Relaxed structures from a DFT study of Pt on La's site in La2O3 (Ia-3)

They can include metastable forms and reference structures, such as a clean host or a free molecule. Learned potentials proposed many of the starting structures, and made any amorphous part.

A periodic cell (La31O48Pt, charge +3, atomic moments summing to 1.8 μB), relaxed in r2SCAN with forces of up to 0.10 eV/Å left:
80
Lattice="0 0 -11.3787 0 11.3787 0 11.3787 0 0" pbc="T T T"
La 0.059 0.091 -11.352
La 8.555 8.237 -11.357
La 2.895 8.918 -11.332
O 7.254 4.231 -10.189
O 1.605 7.228 -10.19
O 9.914 9.951 -10.207
O 3.485 1.29 -9.908
O 10.215 1.607 -9.914
O 1.128 4.164 -9.934
O 6.777 7.354 -9.911
O 7.128 1.192 -9.806
O 4.214 4.447 -9.792
O 9.913 6.901 -9.759
O 4.48 10.161 -9.678
O 1.758 10.394 -9.549
La 5.699 2.841 -8.836
La 0.039 8.543 -8.828
Pt 3.182 0 -8.538
La 2.52 5.688 -8.535
La 8.215 5.693 -8.534
La 8.891 11.376 -8.538
La 0.041 2.837 -8.246
La 5.702 8.539 -8.234
O 1.76 0.991 -7.529
O 4.481 1.211 -7.395
O 9.911 4.478 -7.314
O 4.214 6.934 -7.283
O 7.127 10.189 -7.266
O 6.783 4.022 -7.161
O 10.217 9.775 -7.158
O 3.473 10.085 -7.169
O 1.13 7.219 -7.138
O 9.913 1.427 -6.87
O 1.603 4.153 -6.879
O 7.25 7.146 -6.876
La 2.895 2.461 -5.745
La 8.56 3.141 -5.711
La 11.364 5.643 -5.685
La 5.678 5.697 -5.691
La 2.763 8.151 -5.67
La 8.553 8.829 -5.691
La 0.056 11.291 -5.717
La 5.758 11.36 -5.67
O 7.258 1.408 -4.598
O 4.095 4.194 -4.566
O 9.811 7.144 -4.512
O 1.62 9.889 -4.477
O 1.214 1.58 -4.339
O 4.257 1.139 -4.183
O 10.193 4.076 -4.242
O 4.513 7.291 -4.232
O 6.863 9.792 -4.22
O 7.145 4.512 -4.136
O 1.464 6.84 -4.122
O 9.97 10.232 -4.133
La 5.69 2.854 -3.191
La 0.011 8.523 -3.132
La 8.245 0.003 -2.848
La 3.181 5.692 -2.846
La 8.843 5.686 -2.845
La 2.553 11.376 -2.849
La 0.006 2.852 -2.56
La 5.683 8.529 -2.502
O 9.97 1.143 -1.56
O 1.464 4.535 -1.574
O 7.145 6.872 -1.563
O 6.859 1.586 -1.473
O 4.508 4.087 -1.463
O 10.188 7.307 -1.452
O 4.256 10.244 -1.509
O 1.211 9.799 -1.355
O 1.623 1.489 -1.221
O 9.816 4.234 -1.177
O 4.098 7.183 -1.124
O 7.261 9.972 -1.102
La 5.759 0.016 -0.02
La 8.552 2.55 -0.007
La 2.759 3.226 -0.02
La 5.684 5.676 -0.007
La 11.367 5.74 -0.013

A periodic cell (La31O48Pt, charge -1), relaxed in r2SCAN:
80
Lattice="0 0 -11.3787 0 11.3787 0 11.3787 0 0" pbc="T T T"
La 0.024 5.684 -11.371
La 5.72 11.36 -11.353
La 11.376 11.355 -11.359
La 2.849 3.109 -11.325
La 2.783 8.915 -11.321
O 7.275 4.231 -10.221
O 1.602 7.106 -10.21
O 9.706 9.904 -10.219
O 4.169 1.379 -10.11
O 1.256 10.046 -9.965
O 10.22 1.586 -9.933
O 1.194 4.096 -9.926
O 6.83 7.284 -9.928
O 4.464 9.803 -9.876
O 7.218 1.189 -9.829
O 4.245 4.489 -9.784
O 9.901 6.816 -9.807
La 5.723 2.823 -8.863
La 11.371 8.533 -8.86
Pt 4.243 0 -8.535
La 8.863 0 -8.533
La 2.535 5.687 -8.532
La 8.198 5.685 -8.534
La 11.368 2.844 -8.208
La 5.723 8.55 -8.202
O 9.9 4.561 -7.255
O 4.245 6.886 -7.283
O 4.465 1.569 -7.189
O 7.218 10.185 -7.24
O 1.254 1.331 -7.101
O 6.829 4.09 -7.136
O 1.193 7.279 -7.14
O 10.22 9.79 -7.135
O 4.168 9.999 -6.961
O 1.602 4.268 -6.854
O 9.707 1.472 -6.847
O 7.278 7.142 -6.846
La 5.723 0.015 -5.713
La 11.375 0.019 -5.708
La 2.786 2.458 -5.744
La 8.54 3.189 -5.677
La 0.026 5.694 -5.693
La 5.668 5.696 -5.683
La 2.849 8.265 -5.742
La 8.545 8.863 -5.676
O 7.27 1.477 -4.524
O 4.096 4.232 -4.526
O 9.804 7.139 -4.528
O 1.607 9.925 -4.55
O 1.171 1.571 -4.165
O 10.239 4.105 -4.216
O 4.515 7.305 -4.245
O 6.819 9.8 -4.23
O 4.242 1.141 -4.136
O 7.14 4.54 -4.09
O 1.489 6.871 -4.13
O 9.892 10.2 -4.074
La 5.66 2.839 -3.184
La 0.017 8.543 -3.188
La 3.158 5.687 -2.844
La 8.876 5.689 -2.842
La 2.525 11.377 -2.844
La 8.191 11.376 -2.843
La 0.017 2.833 -2.502
La 5.66 8.538 -2.501
O 9.892 1.175 -1.614
O 1.487 4.506 -1.558
O 7.139 6.837 -1.596
O 6.818 1.574 -1.456
O 10.239 7.272 -1.472
O 1.171 9.803 -1.523
O 4.24 10.234 -1.549
O 4.515 4.073 -1.441
O 9.804 4.237 -1.159
O 4.095 7.143 -1.162
O 7.27 9.899 -1.161
O 1.605 1.451 -1.139
La 8.543 2.515 -0.013
La 5.669 5.681 -0.003
La 8.541 8.184 -0.009

A periodic cell (La31O48Pt, charge -3), relaxed in r2SCAN with forces of up to 0.16 eV/Å left:
80
Lattice="0 0 -11.3787 0 11.3787 0 11.3787 0 0" pbc="T T T"
La 0.033 0.025 -11.358
La 2.877 3.144 -11.375
La 5.687 5.709 -11.351
La 8.538 8.195 -11.371
La 5.688 11.329 -11.325
O 4.377 1.657 -10.552
O 1.613 7.102 -10.252
O 9.786 9.908 -10.251
O 7.275 4.221 -10.234
O 4.776 9.473 -10.151
O 10.147 1.679 -9.961
O 1.463 10.012 -10.008
O 1.154 4.115 -9.916
O 6.924 7.216 -9.9
O 7.196 1.111 -9.775
O 4.223 4.551 -9.781
O 9.948 6.831 -9.807
La 5.665 2.771 -8.896
La 0.018 8.533 -8.851
La 2.523 5.69 -8.535
La 8.214 5.683 -8.54
Pt 1.455 11.371 -8.544
La 8.937 11.372 -8.544
La 0.02 2.833 -8.233
La 5.668 8.596 -8.19
O 9.95 4.537 -7.275
O 4.229 6.819 -7.296
O 7.194 10.261 -7.308
O 6.921 4.149 -7.183
O 1.149 7.259 -7.162
O 1.465 1.353 -7.082
O 10.147 9.691 -7.123
O 4.775 1.893 -6.932
O 9.785 1.46 -6.833
O 1.611 4.269 -6.829
O 7.273 7.147 -6.85
O 4.383 9.708 -6.525
La 5.69 0.041 -5.752
La 2.907 2.526 -5.687
La 8.536 3.175 -5.713
La 0.017 5.689 -5.693
La 5.69 5.657 -5.728
La 2.875 8.223 -5.705
La 8.501 8.854 -5.686
La 0.035 11.343 -5.73
O 7.327 1.487 -4.499
O 4.126 4.234 -4.503
O 9.786 7.139 -4.529
O 1.588 9.903 -4.531
O 1.154 1.56 -4.185
O 10.222 4.101 -4.234
O 4.558 7.232 -4.229
O 6.882 9.815 -4.21
O 4.242 1.168 -4.059
O 7.162 4.531 -4.113
O 1.464 6.842 -4.089
O 9.937 10.207 -4.115
La 5.712 2.827 -3.154
La 0.007 8.538 -3.179
La 3.197 5.679 -2.854
La 8.87 5.686 -2.853
La 8.222 11.371 -2.851
La 2.522 11.375 -2.849
La 0.007 2.832 -2.526
La 5.709 8.54 -2.544
O 9.937 1.163 -1.596
O 1.462 4.527 -1.611
O 7.162 6.835 -1.589
O 4.244 10.204 -1.644
O 6.88 1.548 -1.492
O 4.558 4.133 -1.472
O 10.223 7.268 -1.471
O 1.156 9.806 -1.52
O 1.585 1.468 -1.172
O 9.786 4.234 -1.175
O 4.123 7.125 -1.205
O 7.325 9.88 -1.202
La 8.502 2.513 -0.021
La 0.017 5.684 -0.009
La 2.914 8.839 -0.021

A periodic cell (La31O48Pt, charge -2, atomic moments summing to 1 μB), relaxed in r2SCAN with forces of up to 0.11 eV/Å left:
80
Lattice="0 0 -11.3787 0 11.3787 0 11.3787 0 0" pbc="T T T"
La 5.687 5.708 -11.352
La 8.53 8.203 -11.368
La 5.684 11.331 -11.328
O 4.364 1.654 -10.549
O 7.27 4.216 -10.237
O 1.598 7.126 -10.239
O 9.828 9.911 -10.228
O 4.747 9.487 -10.144
O 10.187 1.646 -9.955
O 1.142 4.122 -9.924
O 6.917 7.222 -9.903
O 1.48 10.073 -9.939
O 7.196 1.116 -9.777
O 4.218 4.548 -9.786
O 9.947 6.83 -9.798
La 5.655 2.773 -8.89
La 11.377 8.482 -8.841
La 2.524 5.686 -8.54
La 8.194 5.684 -8.54
Pt 1.658 11.374 -8.541
La 8.912 11.373 -8.542
La 11.376 2.888 -8.246
La 5.653 8.594 -8.192
O 9.948 4.539 -7.284
O 4.22 6.817 -7.293
O 7.196 10.252 -7.305
O 6.916 4.144 -7.18
O 1.138 7.248 -7.159
O 1.479 1.298 -7.143
O 10.187 9.722 -7.128
O 9.829 1.458 -6.855
O 4.745 1.881 -6.938
O 1.599 4.242 -6.845
O 7.27 7.153 -6.847
O 4.365 9.715 -6.532
La 5.684 0.04 -5.755
La 2.922 2.539 -5.674
La 8.529 3.167 -5.716
La 0.018 5.68 -5.678
La 5.691 5.66 -5.729
La 2.874 8.217 -5.699
La 8.508 8.852 -5.691
La 0.005 11.333 -5.668
O 7.329 1.482 -4.505
O 4.113 4.229 -4.511
O 9.79 7.141 -4.528
O 1.576 9.903 -4.524
O 1.152 1.559 -4.211
O 10.212 4.095 -4.239
O 4.558 7.232 -4.228
O 6.889 9.808 -4.218
O 4.236 1.17 -4.061
O 7.16 4.526 -4.116
O 1.462 6.838 -4.085
O 9.942 10.209 -4.105
La 5.711 2.826 -3.156
La 0.01 8.521 -3.168
La 3.2 5.683 -2.853
La 8.863 5.687 -2.853
La 2.526 11.372 -2.851
La 8.208 11.372 -2.85
La 0.013 2.846 -2.537
La 5.713 8.541 -2.548
O 9.943 1.16 -1.599
O 1.461 4.532 -1.62
O 7.16 6.841 -1.584
O 4.237 10.197 -1.641
O 6.889 1.561 -1.486
O 4.559 4.137 -1.477
O 10.213 7.272 -1.464
O 1.152 9.804 -1.492
O 1.576 1.464 -1.18
O 9.788 4.227 -1.179
O 4.112 7.139 -1.195
O 7.326 9.885 -1.196
La 0.005 0.032 -0.037
La 8.508 2.514 -0.012
La 2.875 3.151 -0.009
La 0.017 5.686 -0.025
La 2.922 8.829 -0.027

A periodic cell (La31O48Pt, charge +2, atomic moments summing to 0.9 μB), relaxed in r2SCAN with forces of up to 0.16 eV/Å left:
80
Lattice="0 0 -11.3787 0 11.3787 0 11.3787 0 0" pbc="T T T"
La 2.786 3.184 -11.373
La 8.549 8.239 -11.356
La 0.07 0.091 -11.339
La 2.889 8.937 -11.314
O 7.251 4.237 -10.205
O 1.6 7.221 -10.195
O 9.906 9.956 -10.208
O 3.632 1.345 -9.976
O 10.213 1.609 -9.911
O 1.132 4.144 -9.927
O 6.777 7.351 -9.909
O 7.132 1.189 -9.804
O 4.213 4.485 -9.793
O 9.909 6.897 -9.761
O 4.5 10.12 -9.706
O 1.768 10.391 -9.563
La 5.668 2.825 -8.857
La 0.049 8.558 -8.837
Pt 3.225 0 -8.538
La 2.516 5.69 -8.535
La 8.202 5.69 -8.535
La 8.884 11.377 -8.538
La 0.052 2.821 -8.236
La 5.671 8.554 -8.217
O 1.769 0.992 -7.511
O 4.501 1.255 -7.368
O 9.908 4.481 -7.312
O 4.215 6.895 -7.279
O 7.132 10.192 -7.268
O 6.779 4.025 -7.165
O 10.212 9.772 -7.162
O 1.13 7.237 -7.146
O 3.626 10.035 -7.098
O 9.905 1.422 -6.867
O 1.599 4.16 -6.875
O 7.249 7.142 -6.866
La 2.893 2.444 -5.762
La 8.549 3.142 -5.715
La 5.671 5.694 -5.687
La 11.369 5.653 -5.69
La 2.785 8.195 -5.7
La 8.54 8.836 -5.689
La 0.069 11.288 -5.732
La 5.715 11.339 -5.693
O 7.246 1.408 -4.594
O 4.091 4.193 -4.564
O 9.809 7.148 -4.516
O 1.597 9.89 -4.462
O 1.205 1.572 -4.34
O 4.244 1.136 -4.176
O 10.194 4.084 -4.246
O 4.511 7.295 -4.234
O 6.853 9.789 -4.217
O 7.149 4.506 -4.131
O 1.46 6.846 -4.123
O 9.957 10.232 -4.136
La 5.679 2.852 -3.197
La 0.005 8.525 -3.137
La 8.227 0 -2.845
La 3.175 5.691 -2.846
La 8.842 5.69 -2.848
La 2.543 11.377 -2.845
La 0.005 2.852 -2.558
La 5.678 8.525 -2.498
O 9.959 1.146 -1.557
O 1.46 4.532 -1.573
O 7.15 6.872 -1.562
O 6.851 1.591 -1.476
O 4.51 4.085 -1.463
O 4.247 10.242 -1.517
O 10.192 7.295 -1.448
O 1.201 9.805 -1.354
O 1.598 1.49 -1.231
O 9.811 4.231 -1.178
O 4.092 7.186 -1.127
O 7.244 9.969 -1.1
La 5.715 0.041 0.001
La 8.539 2.541 -0.006
La 5.671 5.681 -0.008
La 11.372 5.728 -0.006

A periodic cell (La31O48Pt, charge +5), relaxed in r2SCAN with forces of up to 0.15 eV/Å left:
80
Lattice="0 0 -11.3787 0 11.3787 0 11.3787 0 0" pbc="T T T"
La 0.027 0.085 -11.369
La 5.665 5.687 -11.376
La 8.557 8.249 -11.354
La 2.894 8.912 -11.344
O 7.236 4.228 -10.179
O 1.601 7.251 -10.181
O 9.922 9.952 -10.191
O 3.527 1.3 -9.904
O 10.21 1.604 -9.926
O 1.139 4.173 -9.934
O 6.782 7.356 -9.902
O 7.129 1.201 -9.812
O 4.217 4.447 -9.791
O 9.916 6.905 -9.747
O 4.466 10.207 -9.646
O 1.786 10.434 -9.522
La 5.709 2.845 -8.844
La 0.021 8.522 -8.809
Pt 3.192 -0.001 -8.541
La 8.885 0.004 -8.535
La 2.522 5.695 -8.533
La 8.217 5.683 -8.529
La 0.02 2.851 -8.262
La 5.702 8.534 -8.228
O 1.788 0.956 -7.565
O 4.468 1.167 -7.428
O 9.918 4.472 -7.323
O 4.22 6.929 -7.273
O 7.126 10.182 -7.267
O 6.783 4.028 -7.167
O 10.207 9.775 -7.151
O 3.51 10.082 -7.173
O 1.129 7.204 -7.132
O 9.92 1.431 -6.874
O 1.599 4.13 -6.889
O 7.234 7.154 -6.894
La 2.896 2.466 -5.731
La 8.552 3.132 -5.713
La 11.373 5.63 -5.677
La 5.674 5.695 -5.687
La 2.769 8.157 -5.681
La 8.545 8.825 -5.691
La 0.03 11.291 -5.706
La 5.77 11.351 -5.659
O 7.259 1.403 -4.589
O 4.087 4.181 -4.574
O 9.821 7.143 -4.521
O 1.617 9.893 -4.484
O 1.228 1.581 -4.339
O 4.262 1.14 -4.19
O 10.182 4.073 -4.24
O 4.502 7.286 -4.234
O 6.859 9.806 -4.224
O 7.134 4.5 -4.136
O 1.471 6.85 -4.126
O 9.97 10.233 -4.141
La 5.682 2.851 -3.181
La 0.009 8.527 -3.127
La 3.185 5.691 -2.849
La 8.832 5.687 -2.849
La 2.562 11.376 -2.847
La 8.25 11.375 -2.844
La 0.008 2.853 -2.573
La 5.676 8.527 -2.515
O 9.972 1.149 -1.562
O 1.474 4.529 -1.565
O 6.856 1.577 -1.471
O 4.504 4.095 -1.46
O 7.137 6.876 -1.544
O 10.182 7.308 -1.452
O 4.261 10.237 -1.506
O 1.226 9.796 -1.358
O 1.615 1.486 -1.213
O 9.82 4.237 -1.181
O 4.084 7.195 -1.123
O 7.255 9.976 -1.108
La 5.768 0.031 -0.035
La 8.552 2.554 -0.007
La 2.769 3.217 -0.014
La 11.369 5.74 -0.013

A periodic cell (La31O48Pt, charge +5, atomic moments summing to 3.5 μB), relaxed in r2SCAN with forces of up to 0.13 eV/Å left:
80
Lattice="0 0 -11.3787 0 11.3787 0 11.3787 0 0" pbc="T T T"
La 0.043 0.093 -11.369
La 8.551 8.246 -11.355
La 2.892 8.918 -11.332
O 7.24 4.227 -10.194
O 1.612 7.25 -10.176
O 9.922 9.953 -10.196
O 3.513 1.304 -9.917
O 10.212 1.604 -9.919
O 1.129 4.176 -9.938
O 6.779 7.355 -9.911
O 7.123 1.199 -9.805
O 4.215 4.453 -9.788
O 9.912 6.898 -9.758
O 4.47 10.227 -9.623
O 1.793 10.438 -9.519
La 5.705 2.862 -8.861
La 0.019 8.518 -8.811
Pt 3.215 0.003 -8.54
La 2.521 5.686 -8.53
La 8.221 5.692 -8.534
La 8.883 11.377 -8.542
La 0.022 2.857 -8.264
La 5.718 8.512 -8.216
O 1.793 0.956 -7.567
O 4.47 1.147 -7.448
O 9.906 4.474 -7.312
O 4.217 6.935 -7.279
O 7.124 10.183 -7.263
O 6.779 4.013 -7.163
O 10.216 9.777 -7.155
O 3.489 10.073 -7.167
O 1.126 7.205 -7.133
O 9.916 1.427 -6.879
O 1.608 4.134 -6.886
O 7.245 7.145 -6.876
La 2.898 2.464 -5.741
La 8.549 3.131 -5.71
La 11.369 5.628 -5.682
La 5.673 5.692 -5.69
La 2.76 8.147 -5.663
La 8.555 8.823 -5.69
La 0.047 11.288 -5.701
La 5.767 11.338 -5.641
O 7.257 1.401 -4.593
O 4.074 4.176 -4.577
O 9.804 7.138 -4.511
O 1.623 9.891 -4.472
O 1.226 1.589 -4.345
O 4.258 1.142 -4.191
O 10.179 4.071 -4.236
O 4.507 7.284 -4.226
O 6.862 9.786 -4.22
O 7.135 4.508 -4.132
O 1.459 6.836 -4.116
O 9.972 10.225 -4.134
La 5.687 2.857 -3.188
La 0.015 8.522 -3.124
La 8.256 0.005 -2.851
La 3.168 5.691 -2.846
La 8.834 5.687 -2.845
La 2.556 11.375 -2.847
La 0.008 2.852 -2.567
La 5.684 8.528 -2.505
O 9.967 1.15 -1.559
O 1.459 4.537 -1.577
O 7.137 6.876 -1.568
O 6.859 1.591 -1.474
O 4.503 4.097 -1.466
O 10.177 7.309 -1.453
O 4.259 10.242 -1.5
O 1.223 9.788 -1.346
O 1.622 1.487 -1.224
O 9.809 4.245 -1.182
O 4.082 7.203 -1.108
O 7.266 9.98 -1.111
La 5.775 0.037 -0.051
La 8.562 2.558 -0.011
La 2.752 3.23 -0.026
La 5.679 5.682 -0.008
La -0.001 5.754 -0.018

A periodic cell (La31O48Pt, charge +4, atomic moments summing to 2.7 μB), relaxed in r2SCAN with forces of up to 0.19 eV/Å left:
80
Lattice="0 0 -11.3787 0 11.3787 0 11.3787 0 0" pbc="T T T"
La 0.039 0.089 -11.373
La 8.554 8.241 -11.36
La 2.895 8.917 -11.331
O 7.242 4.235 -10.192
O 1.604 7.249 -10.185
O 9.921 9.949 -10.196
O 3.486 1.314 -9.914
O 10.217 1.603 -9.923
O 1.132 4.173 -9.937
O 6.777 7.36 -9.901
O 7.127 1.195 -9.811
O 4.218 4.452 -9.793
O 9.909 6.899 -9.757
O 4.471 10.226 -9.631
O 1.784 10.434 -9.525
La 5.716 2.864 -8.866
La 0.02 8.518 -8.815
Pt 3.203 0.001 -8.539
La 8.891 0 -8.537
La 2.52 5.692 -8.538
La 8.219 5.688 -8.534
La 0.017 2.862 -8.257
La 5.714 8.514 -8.208
O 1.784 0.954 -7.559
O 4.47 1.15 -7.442
O 9.908 4.481 -7.312
O 4.218 6.926 -7.274
O 7.124 10.184 -7.263
O 6.774 4.021 -7.171
O 3.471 10.064 -7.166
O 1.128 7.203 -7.133
O 10.213 9.773 -7.148
O 9.922 1.427 -6.874
O 1.605 4.132 -6.89
O 7.241 7.144 -6.882
La 2.893 2.464 -5.742
La 8.551 3.139 -5.714
La 11.37 5.628 -5.675
La 5.677 5.693 -5.683
La 2.76 8.148 -5.669
La 8.55 8.818 -5.683
La 0.043 11.284 -5.701
La 5.782 11.344 -5.643
O 7.263 1.399 -4.587
O 4.079 4.176 -4.584
O 9.821 7.144 -4.518
O 1.618 9.889 -4.473
O 1.231 1.587 -4.347
O 4.259 1.135 -4.199
O 10.183 4.069 -4.239
O 4.508 7.28 -4.225
O 6.86 9.798 -4.218
O 7.135 4.502 -4.133
O 1.463 6.841 -4.119
O 9.969 10.226 -4.136
La 5.682 2.855 -3.189
La 0.009 8.518 -3.125
La 8.838 5.695 -2.851
La 2.555 -0.001 -2.845
La 3.174 5.689 -2.848
La 8.261 11.375 -2.844
La 0.011 2.86 -2.56
La 5.685 8.521 -2.506
O 9.969 1.152 -1.562
O 1.464 4.541 -1.574
O 7.136 6.874 -1.555
O 6.862 1.586 -1.476
O 4.51 4.103 -1.47
O 10.184 7.306 -1.451
O 4.261 10.242 -1.498
O 1.231 9.79 -1.347
O 1.619 1.488 -1.218
O 9.816 4.24 -1.181
O 4.077 7.203 -1.114
O 7.261 9.976 -1.107
La 5.781 0.037 -0.053
La 8.557 2.559 -0.01
La 2.762 3.233 -0.027
La 5.671 5.69 -0.005
La 11.369 5.744 -0.016

A periodic cell (La31O48Pt, charge +1), relaxed in r2SCAN with forces of up to 0.15 eV/Å left:
80
Lattice="0 0 -11.3787 0 11.3787 0 11.3787 0 0" pbc="T T T"
La 5.717 0.007 -11.353
La 5.655 5.713 -11.371
La 8.526 8.234 -11.355
La 2.865 8.967 -11.335
O 3.921 1.359 -10.166
O 7.24 4.246 -10.212
O 1.588 7.248 -10.213
O 9.874 9.953 -10.225
O 10.202 1.635 -9.94
O 1.117 4.143 -9.943
O 6.788 7.335 -9.923
O 7.145 1.195 -9.805
O 4.193 4.477 -9.805
O 9.907 6.895 -9.755
O 4.337 10.162 -9.67
O 1.612 10.49 -9.694
La 5.666 2.833 -8.868
La 0.032 8.568 -8.853
Pt 3.047 0.232 -8.753
La 8.881 0.009 -8.55
La 2.492 5.698 -8.544
La 8.175 5.713 -8.54
La 0 2.852 -8.247
La 5.621 8.588 -8.139
O 1.641 0.96 -7.56
O 4.332 1.332 -7.45
O 9.895 4.508 -7.316
O 4.193 6.805 -7.298
O 7.191 10.22 -7.309
O 6.782 4.023 -7.156
O 1.11 7.242 -7.169
O 10.22 9.781 -7.168
O 9.88 1.445 -6.871
O 1.576 4.161 -6.887
O 7.236 7.154 -6.86
O 4.393 9.628 -6.423
La 2.873 2.464 -5.765
La 8.539 3.148 -5.703
La 5.666 5.679 -5.692
La 11.365 5.672 -5.695
La 2.836 8.154 -5.657
La 8.529 8.852 -5.696
La 0.031 11.301 -5.723
La 5.696 11.347 -5.745
O 4.077 4.172 -4.572
O 7.304 1.467 -4.512
O 9.798 7.157 -4.53
O 1.576 9.894 -4.495
O 1.187 1.58 -4.346
O 4.227 1.169 -4.181
O 10.191 4.104 -4.248
O 4.519 7.192 -4.174
O 6.897 9.809 -4.21
O 7.142 4.517 -4.122
O 1.426 6.813 -4.062
O 9.954 10.245 -4.148
La 5.683 2.835 -3.194
La 11.376 8.53 -3.149
La 2.539 0.003 -2.878
La 8.213 0.005 -2.854
La 8.834 5.706 -2.855
La 3.167 5.679 -2.829
La 11.376 2.864 -2.567
La 5.676 8.538 -2.531
O 9.93 1.193 -1.594
O 1.44 4.529 -1.561
O 7.133 6.873 -1.574
O 4.498 4.092 -1.46
O 10.183 7.301 -1.455
O 4.239 10.246 -1.54
O 6.815 1.576 -1.444
O 1.188 9.808 -1.402
O 1.593 1.49 -1.243
O 9.799 4.253 -1.184
O 4.083 7.208 -1.114
O 7.246 9.937 -1.115
La 0.028 0.086 -0.006
La 8.525 2.557 -0.02
La 2.782 3.197 -0.016
La 11.36 5.742 -0.012

A periodic cell (La31O48Pt, atomic moments summing to 0.9 μB), relaxed in r2SCAN with forces of up to 0.10 eV/Å left:
80
Lattice="0 0 -11.3787 0 11.3787 0 11.3787 0 0" pbc="T T T"
La 2.806 3.161 -11.369
La 0.011 5.726 -11.374
La 5.67 5.723 -11.352
La 2.955 8.92 -11.356
La 8.541 8.208 -11.349
La 5.749 11.284 -11.335
O 4.098 1.307 -10.195
O 7.248 4.217 -10.235
O 1.616 7.268 -10.181
O 4.853 9.455 -10.164
O 9.905 9.926 -10.213
O 10.2 1.622 -9.938
O 1.135 4.15 -9.922
O 6.944 7.183 -9.892
O 7.17 1.162 -9.785
O 4.206 4.489 -9.811
O 1.699 10.846 -9.765
O 9.983 6.894 -9.713
La 5.693 2.843 -8.898
Pt 2.822 0.757 -8.756
La 0.035 8.552 -8.839
La 2.508 5.681 -8.524
La 8.221 5.668 -8.532
La 8.897 11.377 -8.541
La 0.019 2.811 -8.242
La 5.67 8.525 -8.185
O 4.18 1.642 -7.437
O 1.52 0.945 -7.259
O 9.931 4.469 -7.294
O 4.215 6.76 -7.274
O 7.194 10.224 -7.316
O 6.824 4.011 -7.152
O 1.14 7.261 -7.157
O 10.226 9.754 -7.152
O 9.851 1.437 -6.856
O 1.551 4.192 -6.862
O 7.297 7.099 -6.831
O 4.368 9.659 -6.533
La 5.663 11.33 -5.775
La 2.808 2.516 -5.685
La 8.55 3.141 -5.687
La 5.691 5.654 -5.684
La 11.356 5.689 -5.701
La 2.87 8.169 -5.662
La 8.522 8.844 -5.693
La 0.01 11.305 -5.67
O 7.268 1.46 -4.554
O 4.09 4.187 -4.535
O 9.782 7.148 -4.511
O 1.585 9.874 -4.486
O 1.133 1.57 -4.256
O 4.222 1.164 -4.193
O 10.207 4.113 -4.229
O 4.553 7.2 -4.192
O 6.848 9.818 -4.25
O 7.15 4.503 -4.09
O 1.438 6.801 -4.075
O 9.93 10.192 -4.101
La 5.684 2.816 -3.176
La 0.007 8.513 -3.139
La 8.2 0.007 -2.875
La 2.54 11.368 -2.866
La 3.177 5.67 -2.833
La 8.844 5.693 -2.836
La 0.009 2.876 -2.535
La 5.702 8.532 -2.535
O 9.931 1.205 -1.618
O 7.138 6.854 -1.564
O 4.259 10.243 -1.629
O 6.848 1.561 -1.467
O 1.465 4.535 -1.538
O 4.519 4.081 -1.439
O 10.2 7.281 -1.433
O 1.178 9.809 -1.418
O 1.614 1.493 -1.232
O 4.068 7.176 -1.172
O 7.339 9.903 -1.182
O 9.804 4.26 -1.147
La 0.025 0.075 -0.041
La 8.521 2.53 -0.021

A periodic cell (La31O48Pt, atomic moments summing to 0.9 μB), relaxed in r2SCAN with forces of up to 0.11 eV/Å left:
80
Lattice="0 0 -11.3787 0 11.3787 0 11.3787 0 0" pbc="T T T"
La 8.489 2.565 -11.353
La 2.802 8.832 -11.376
La 5.75 11.35 -11.374
La 5.639 5.679 -11.296
La 8.503 8.226 -11.313
La 0.082 0.158 -11.222
La 2.696 3.121 -11.246
O 4.226 1.466 -10.223
O 7.243 4.258 -10.161
O 1.55 7.177 -10.194
O 9.835 9.957 -10.15
O 10.062 1.668 -9.889
O 1.035 4.277 -9.896
O 6.763 7.355 -9.86
O 7.134 1.143 -9.763
O 9.863 6.869 -9.767
O 4.343 9.982 -9.829
Pt 2.943 0.059 -9.697
O 4.161 4.474 -9.719
O 1.569 1.449 -9.597
O 1.501 10.115 -9.509
La 5.673 2.816 -8.764
La 11.344 8.49 -8.782
La 8.857 0.012 -8.5
La 2.482 5.695 -8.501
La 8.152 5.73 -8.49
La 11.355 2.908 -8.327
La 5.585 8.627 -8.075
O 9.91 4.559 -7.272
O 4.184 6.829 -7.241
O 7.155 10.25 -7.244
O 6.897 4.146 -7.123
O 1.115 7.208 -7.095
O 10.191 9.771 -7.088
O 9.973 1.452 -6.85
O 4.705 1.846 -6.875
O 1.576 4.099 -6.864
O 7.19 7.196 -6.796
O 4.338 9.704 -6.39
La 8.545 3.155 -5.678
La 5.668 5.677 -5.668
La 8.483 8.848 -5.653
La 5.681 0.027 -5.649
La 2.967 2.582 -5.595
La 11.369 5.652 -5.645
La 2.842 8.163 -5.604
La 11.312 11.26 -5.582
O 4.071 4.214 -4.451
O 9.783 7.148 -4.505
O 1.54 9.879 -4.473
O 7.359 1.471 -4.442
O 1.158 1.538 -4.339
O 10.186 4.09 -4.22
O 7.137 4.525 -4.097
O 4.523 7.189 -4.137
O 6.918 9.79 -4.136
O 9.947 10.243 -4.083
O 4.236 1.187 -3.993
O 1.424 6.806 -3.995
La 5.705 2.846 -3.093
La 11.367 8.51 -3.104
La 8.235 0.001 -2.787
La 8.816 5.696 -2.824
La 2.523 11.365 -2.818
La 3.161 5.653 -2.744
La 11.36 2.833 -2.521
La 5.687 8.509 -2.499
O 4.24 10.175 -1.566
O 9.951 1.177 -1.506
O 1.425 4.495 -1.516
O 7.123 6.83 -1.518
O 6.847 1.551 -1.422
O 4.519 4.085 -1.386
O 10.151 7.311 -1.442
O 1.152 9.803 -1.373
O 1.583 1.494 -1.272
O 9.767 4.239 -1.176
O 4.071 7.147 -1.088
O 7.281 9.912 -1.11
La 11.329 5.738 -0.005
